First-principles data

In experiments on AlIn3P4 (alloy, P63mc), the band gap is 2.05 eV (nanostructure, 300 K, cathodoluminescence). Calculations on AlIn3P4 (P-43m) (-3% uniaxial strain along [111]) with hybrid DFT (HSE06) yield a calculated band-gap energy of 1.97 eV.